AgNaO (P4/mmm) | revPBE | ΔEf -0.6 eV/atom
matlockite PbFCl, at 2 GPa | PET-OMat-S (machine-learned potential) | mean atomic volume 20 Å3/atom; vs lab value: PbFCl (P4/nmm) at ambient pressure: volume = 20.40 Å³/atom (diffraction)
Ba2HfO4 (I4/mmm), at 4 GPa | GGA-PBE (remark: without LO-TO splitting) | highest Γ-point phonon frequency 544 1/cm
YVAs2 (P4/mmm), +3% biaxial strain in the (001) plane, other dimensions held | GGA-PBEsol | average nearest-neighbor distance ⟨dNN⟩ 2.716 angstrom | smallest first-neighbour distance of yttrium 2.716 angstrom | maximum first-shell Y–neighbour separation r_max 2.813 angstrom
Mg3ZnO4 (P4/mmm), -1.2% uniaxial strain along [001] | GGA-PBE | mean atomic volume 10 Å3/atom
LuNbP2I2 (Pm) | TASK | calculated min. direct gap 1.618 eV
FeNi5 (P-3m1), at 2 GPa | GGA-PBE | net magnetization 0.9 Bohr magnetons per atom
K2Mn4O9 (P4_2/m) | PBE+U | maximum local spin moment 3.010 μ_B